Simulation summary

According to PBEsol, orthorhombic MnFePdPt (space group Pmm2) (remark: not the ground state) has a ρ of 12.39 g/cm³, a mean nearest-neighbour (NN) spacing of 2.664 Å, a unit cell dimension a of 2.750 Å, a b-axis lattice constant of 3.663 Å, a lattice constant c of 5.485 Å and an average distance from the Pt site to its 12 nearest neighbors of 2.693 Å.
According to PBEsol, tetragonal Hf3ZrO8 (space group P4/mmm) (remark: doubtful) has a CBM effective mass of 0.88 m0.
According to PBE+D3(BJ), monoclinic CdSnO2 (space group P21/m) has a calculated direct band gap of 0.973 eV.
At the PET-OMAD-S (machine-learned potential) level, LiLaMo2O8 (space group I-4) (at 4 GPa) shows a V/N of 12.7 Å3/atom.
According to LDA, InGaNAs (space group R3m) (-2% biaxial strain in the (11-20) plane) (remark: doubtful) has a strain energy of 4.601 meV per atom.
According to HSE06, cubic Sr3AsSb (space group Pm-3m) has a calculated direct band gap of 0.786 eV.
According to r2SCAN, rock salt LaTe (space group Fm-3m) has a V/N of 34.2 Å3/atom. In experiments on it, the volume is 33.22 Å³/atom (diffraction).
According to PBEsol, orthorhombic Mn3AuZn2 (space group Cmmm) has a magnetization M of 1.62 μ_B/atom.
At the SevenNet-0 (machine-learned potential) level, monoclinic Zn4Se3Te (space group Cm) shows an incompressibility of 53 GPa.
According to r2SCAN, CdI2-type PtSe2 has a mean density of states in a window of roughly ±0.2 eV centred on E_F of 0.194 states/eV per atom.
At the PBEsol level, monoclinic NiHgO2 (space group P21/c) shows a V/N of 12.7 Å3/atom.
At the MACE-MPA-0 (machine-learned potential) level, orthorhombic Si7C4Ge3 (space group Imm2) ((001)-plane biaxial strain: +3%, cell clamped out of plane) shows a strain energy of 17.71 meV per atom and an avg. in-plane stress (+ = tension) of 6.113 GPa.
At the PET-MAD-S 1.6 (machine-learned potential) level, trigonal InAsAl2P4 (space group P3m1) shows a G_VRH of 27.67 GPa, a Young's modulus (Voigt–Reuss–Hill average) of 73.37 GPa, an elastic constant C11 of 109.2 GPa, an elastic constant C12 of 68.99 GPa, an elastic constant C13 of 39.40 GPa and an elastic constant C33 of 119.3 GPa.
According to PET-OMAD-S (machine-learned potential), hexagonal HfZrN2 (space group P-6m2) (under biaxial strain of +2.4% in the (0001) plane) has a strain energy of 21.47 meV per atom and an avg. in-plane stress (+ = tension) of 12.11 GPa.
At the r2SCAN level, Ba2AsVO6 (space group Amm2) shows a density of states at the Fermi energy of 0.202 states/eV per atom and an electron spin polarization in an energy window around E_F of 83.59 %.
At the LDA level, hexagonal AlB2As3 (space group P-6m2) (at 6 GPa) shows a V/N of 15.6 Å3/atom.